Simulation summary

* Ir4Zr4Si3Ge in Pm: r²SCAN+rVV10 enthalpy of formation -1.15 eV atom⁻¹
* Bi2Si3O9 in P63/m: HSE (remark: doubtful: it includes the strain energy of another functional's geometry) enthalpy of formation -2.37 eV atom⁻¹
* SbH4Br in P4/nmm: LAK (remark: doubtful: it includes the strain energy of another functional's geometry) enthalpy of formation 0.00 eV atom⁻¹
* AgAu3Pd3 in P63/m: AM05 (remark: doubtful: it includes the strain energy of another functional's geometry) enthalpy of formation -0.04 eV atom⁻¹
* CuPt5 in C2/m: SevenNet-l3i5 (machine-learned potential) enthalpy of formation -0.06 eV atom⁻¹
* Ga4PtRu3 in R-3m: GGA-PBEsol enthalpy of formation -0.44 eV atom⁻¹
* Ag2Au5Pd2 in C2/m: GGA-PBEsol enthalpy of formation -0.09 eV atom⁻¹
* Mo3Ta4 in R-3m: SevenNet-l3i5 (machine-learned potential) enthalpy of formation -0.18 eV atom⁻¹
* Zr5Ni3 in P-4m2: r²SCAN enthalpy of formation -0.08 eV atom⁻¹
* Mo2ZrSiC4 in P3m1: HSE (remark: doubtful: it includes the strain energy of another functional's geometry) enthalpy of formation 0.12 eV atom⁻¹
* Cu3NiCo in R3m: AM05 (remark: doubtful: it includes the strain energy of another functional's geometry) enthalpy of formation 0.07 eV atom⁻¹
* ScIn2N3 in P3m1: AM05 (remark: doubtful: it includes the strain energy of another functional's geometry) enthalpy of formation -0.63 eV atom⁻¹
* PtIrYSi2 in P4/nmm: r²SCAN enthalpy of formation -1.20 eV atom⁻¹
* Ba2CaGa2P4 in C2/m: PET-OMat-S+D3(BJ) (machine-learned potential) enthalpy of formation -0.89 eV atom⁻¹
* ScS (scandium monosulphide) in P63/mmc: GGA-PBEsol enthalpy of formation -1.98 eV atom⁻¹; vs measured: ScS (Fm-3m): formation enthalpy -413 kJ/mol (powder, 298 K, mass-loss Knudsen effusion)
* AlZn in P4/mmm: SevenNet-l3i5 (machine-learned potential) enthalpy of formation 0.01 eV atom⁻¹